Calculated properties

crystal & space group & case & functional & remark & result & lab value \\
\hline
AlPt5P & P4/mmm & - & GGA-PBEsol & - & lowest zone-center optical phonon frequency (negative if imaginary) 68.54 cm^-1 & - \\
Pb2HgSeTe2 & Imm2 & - & HSE06 hybrid DFT & - & average volume per atom 30.8 Å³/atom & - \\
La2Pd2Ge & Immm & - & WC & - & DOS near EF (about ±0.2 eV) 0.385 states/eV per atom & - \\
Hf3PtS7Te & R3m & - & evGW0@r²SCAN & - & calculated energy gap 1.28 eV & - \\
Pt6Cd3Ag & Pm & - & r2SCAN meta-GGA & - & DOS near EF (about ±0.4 eV) 0.505 states/eV per atom; G_VRH 52.34 GPa; E_Hill 143.4 GPa; largest normal-mode wavenumber at the simulation cell's Brillouin-zone center 205.7 cm^-1; formation energy referenced to the R-3m phases of Pt3Ag2 and Pt3Cd2 -16.82 meV atom⁻¹; ν (Hill average) 0.370 & - \\
Sc3CoAl4 & Im-3m & - & MS-B86bl & - & net spin moment 0.27 μB per atom & - \\
Cd2Be2SSe3 & P3m1 & - & GGA-PBEsol & - & reciprocal of the direction-averaged inverse hole effective mass 0.364 m_e; G_VRH 22.93 GPa; E_Hill 61.31 GPa; single-crystal elastic constant C11 88.42 GPa; single-crystal elastic constant C12 41.84 GPa & - \\
LiNiP & P4/nmm & - & vdW-DF3-opt1 & - & DOS near EF (about ±0.2 eV) 0.685 states/eV per atom & - \\
CdSn2O5 & Cmcm & - & GGA-PBEsol & doubtful & static dielectric constant κ 11.2 & - \\
orthorhombic lanthanum indate & - & uniaxial strain ∥ [100]: -1.5% & GGA-PBEsol & - & average volume per atom 13.9 Å³/atom & unstrained LaInO3 (Pnma): volume 13.97 Å³/atom (295 K, diffraction) \\
alpha-cobalt & P6_3/mmc & - & GGA-PBEsol & - & a-axis lattice constant 2.456 angstrom; cell parameter along the c axis 3.969 angstrom; mass per unit volume 9.437 g/cm3; average nearest-neighbor distance 2.439 angstrom; mean nearest-neighbour (NN) distance of cobalt for a coordination number of 12 2.448 angstrom & a = 2.51, c = 4.068 Å (hcp, 298 K), density 8.9 g/cm³ (α, hexagonal) \\
KTlH2Br4 & I422 & - & r2SCAN meta-GGA & - & calculated minimum direct band gap 4.109 eV & - \\
Zn3CdSSeTe2 & Cm & - & r²SCAN+D3(BJ) & doubtful: it includes the strain energy of another functional's geometry & formation energy referenced to the I-42m phases of Cd4SSeTe2 and Zn4SSeTe2 6.661 meV atom⁻¹ & - \\
silver cyanide & R3m & - & PET-MAD-S 1.6+D3(BJ) (machine-learned potential) & doubtful: it relaxed to a cell whose proportions differ from the given one's by over 8% & average volume per atom 16.7 Å³/atom & - \\
La4Cd3Ga & R-3m & fixed La4Zn3Ga cell & PET-OMAD-S (machine-learned potential) & without LO-TO splitting & top zone-centre optical mode 148 cm^-1 & - \\
SrNiMn2 & R3m & - & rev-vdW-DF2+SOC & not the ground state & net spin moment 1.94 μB per atom & - \\
Ta2WMoC2 & Pm & - & GGA-PBEsol & - & formation energy from the elements -0.41 eV atom⁻¹ & - \\
YAgSi & P6_3mc & - & MS-PBEl & - & DOS near EF (about ±0.2 eV) 0.168 states/eV per atom & - \\
CdSnSiO5 & C2/c & uniaxial strain ∥ [001]: -1.6% & r2SCAN meta-GGA & - & average volume per atom 12.1 Å³/atom & - \\
GaAlB2P4 & Amm2 & (001)-plane biaxial strain: -3% & r2SCAN meta-GGA & without LO-TO splitting & top zone-centre optical mode 705 cm^-1 & - \\
K3RbTl4S4 & P3m1 & - & GGA-PBEsol & - & average volume per atom 31.5 Å³/atom & - \\
Cs2SeI4 & I4/mmm & (001)-plane biaxial strain: -3% & r²SCAN+D4 & - & calculated minimum direct band gap 1.775 eV & - \\
TaTiGe2Si2 & C2/m & - & MACE-MPA-0 (machine-learned potential) & - & bulk modulus B 139 GPa & - \\
K3Co2BiO6 & C2/m & - & r2SCAN meta-GGA & not the ground state & average volume per atom 13.6 Å³/atom & - \\